At the GFN1-xTB (tight binding) level, SnSi2 (I-4m2) shows a cell volume per atom of 25 Å3/atom.

According to r2SCAN meta-GGA, zinc blende InSb has a cell volume per atom of 35 Å3/atom. As measured, it has a volume of 34.12 Å³/atom (diffraction).

According to MACE-MPA-0 (machine-learned potential), orthorhombic Zr2Ni2ZnGe (Amm2) has a cell volume per atom of 15 Å3/atom.

At the PET-MAD-S 1.6 (machine-learned potential) level, monoclinic Al3NPSb (Cm) (ε_[100] = +1.5%, uniaxial) shows a cell volume per atom of 19 Å3/atom.

At the r2SCAN meta-GGA level, orthorhombic MoB4 (Immm) shows a cell volume per atom of 9 Å3/atom.

At the MACE-MPA-0 (machine-learned potential) level, Mg4SSeTe2 (P-42m) (+1% biaxial strain in the (001) plane) shows a cell volume per atom of 30 Å3/atom.

According to PBE+D3(BJ), Se (P3121) (+1.5% biaxial strain in the (0001) plane) has a cell volume per atom of 25 Å3/atom. In the lab, unstrained Se (P3221) shows a volume of 27.10 Å³/atom (diffraction).

According to PET-OMAD-S (machine-learned potential), orthorhombic ordered Sn0.25Ge0.125Si0.625 (Pmm2) has a cell volume per atom of 24 Å3/atom.

At the SevenNet-0 (machine-learned potential) level, tetragonal BaZrS2F2 (P4mm) shows a cell volume per atom of 18 Å3/atom.

At the SevenNet-0 (machine-learned potential) level, monoclinic PtNi3GeSi3 (Pm) shows a cell volume per atom of 13 Å3/atom.

At the PET-OMAD-S (machine-learned potential) level, monoclinic GeSiN2O (Cc) (biaxially strained by +1.5% in the (001) plane) shows a cell volume per atom of 13 Å3/atom.

At the DFT (PBE) level, tetragonal AlTaO4 (P-4m2) shows a cell volume per atom of 10 Å3/atom. In experiments on AlTaO4 (C2/m), the volume is 11.73 Å³/atom (diffraction).

At the EAM (force field) level, orthorhombic W6Ag (Fmmm) (biaxially strained by -0.8% in the (100) plane) shows a cell volume per atom of 16 Å3/atom.

At the r2SCAN meta-GGA level, β-Mn2V2O7 (C2/m) shows a cell volume per atom of 12 Å3/atom. As measured, it has a volume of 12.85 Å³/atom (diffraction).

According to PBE+U, orthorhombic FeCo3Si2O8 (Imma) has a cell volume per atom of 10 Å3/atom.

According to PBE+U, rhombohedral Gd4Ti3O12 (R-3) has a cell volume per atom of 12 Å3/atom.

At the DFT-LDA level, ZnSc2SiO6 (I4/m) (at 8 GPa) shows a cell volume per atom of 9 Å3/atom.

At the DFT-LDA level, orthorhombic ordered Ga0.75Al0.25P (Amm2) shows a cell volume per atom of 20 Å3/atom.

At the DFT (PBEsol) level, monoclinic LaYH2O4 (Pm) shows a cell volume per atom of 12 Å3/atom.

According to SevenNet-l3i5 (machine-learned potential), tetragonal GdRuNiSi2 (I-4m2) (ε_[001] = +2.25%, uniaxial) has a cell volume per atom of 16 Å3/atom.

According to PW91, RhNiAl2 (P4/mmm) (-1.2% uniaxial strain along [001]) has a cell volume per atom of 13 Å3/atom.

According to PET-OMat-S (machine-learned potential), monoclinic SnSi2O6 (C2) (9 GPa) has a cell volume per atom of 12 Å3/atom.

According to DFT (PBE), delta-WN (P-6m2) has a cell volume per atom of 10 Å3/atom. Experimentally, it has a volume of 10.23 Å³/atom (diffraction).

At the SevenNet-0 (machine-learned potential) level, tetragonal ordered PbS0.5Se0.5 (P4/mmm) (3 GPa) shows a cell volume per atom of 27 Å3/atom.